Computed values

Q: What does DFT (r2SCAN) give for YTiB4 in P6/mmm?
A: The atomic volume is 10.2 A^3/atom.

Q: What does DFT (r2SCAN) give for Cs$_{2}$SnSbAs in Ima2?
A: The atomic volume is 44.5 A^3/atom.

Task: estimate the DFT (PBE) result for Sc2MnCo in I4/mmm.
Answer: atomic volume 16.4 A^3/atom

Task: estimate the r2SCAN+rVV10 result for Te$_{4}$Se$_{5}$ in P1.
Answer: atomic volume 29.9 A^3/atom

Task: estimate the DFT (r2SCAN) result for SrAlSn in P6$_{3}$/mmc.
Answer: atomic volume 28.8 A^3/atom

Q: What does r2SCAN+rVV10 give for Cs$_{2}$MgGeF$_{6}$ in Fm$\bar{3}$m?
A: The atomic volume is 16.1 A^3/atom.

Q: What does r2SCAN+rVV10 give for GdYI$_{6}$ in R3?
A: The atomic volume is 42.6 A^3/atom.

Q: What does DFT (r2SCAN) give for CuV$_{2}$O$_{6}$ (copper metavanadate) in I4$_{1}$22?
A: The atomic volume is 33.3 A^3/atom.

Q: What does r2SCAN+rVV10 give for Tl$_{2}$GeBr$_{6}$ in Fm$\bar{3}$m?
A: The atomic volume is 29.3 A^3/atom.

Q: What does DFT (r2SCAN) give for CsAg$_{3}$O$_{4}$ in P4/mmm?
A: The atomic volume is 20.0 A^3/atom.

Task: estimate the DFT (PBE) result for BaPd5 in P6/mmm.
Answer: atomic volume 19.8 A^3/atom

Task: estimate the r2SCAN+U result for CsLi$_{2}$FeF$_{6}$ in Imm2.
Answer: atomic volume 14.6 A^3/atom

As measured, K2(ClO2)(ClO4) (Pnma) has a volume of 17.35 Å³/atom (296 K, diffraction).
Task: estimate the DFT (r2SCAN) result for K$_{2}$(ClO$_{2}$)(ClO$_{4}$) in P2$_{1}$/m.
Answer: atomic volume 17.0 A^3/atom

Task: estimate the HSEsol result for Tl$_{2}$GeS$_{3}$ in P$\bar{1}$.
Answer: atomic volume 26.5 A^3/atom

Q: What does DFT (PBE) give for Na$_{4}$WO$_{5}$ in P$\bar{1}$?
A: The atomic volume is 12.4 A^3/atom.

Q: What does r2SCAN+U give for MnCrO$_{2}$(OH)$_{2}$ in Pc?
A: The atomic volume is 8.1 A^3/atom.

Q: What does r2SCAN+rVV10 give for NaFeP in P4/nmm?
A: The atomic volume is 16.8 A^3/atom.

Q: What does DFT (r2SCAN) give for PbLa$_{2}$ReO$_{6}$ in C2 (non-spin-polarized)?
A: The atomic volume is 16.9 A^3/atom.

Q: What does r2SCAN+rVV10 give for spinel silver(I) tungstate?
A: The atomic volume is 14.3 A^3/atom.

Q: What does DFT (r2SCAN) give for Mg$_{5}$Rh$_{3}$Sb in Fmm2?
A: The atomic volume is 17.6 A^3/atom.

Measurements on KCrO2 (R-3m) find a volume of 11.97 Å³/atom (diffraction).
Task: estimate the r2SCAN+U result for KCrO$_{2}$ (potassium chromite) in P6$_{3}$/mmc.
Answer: atomic volume 12.0 A^3/atom

Q: What does r2SCAN+U give for NiCoMnO$_{4}$ in Imma?
A: The atomic volume is 10.2 A^3/atom.

Q: What does DFT (r2SCAN) give for RbCuHfTe$_{3}$ in Cmcm?
A: The atomic volume is 30.9 A^3/atom.

Q: What does r2SCAN+U give for NiMnAc$_{2}$O$_{6}$ in I4/m?
A: The atomic volume is 12.2 A^3/atom.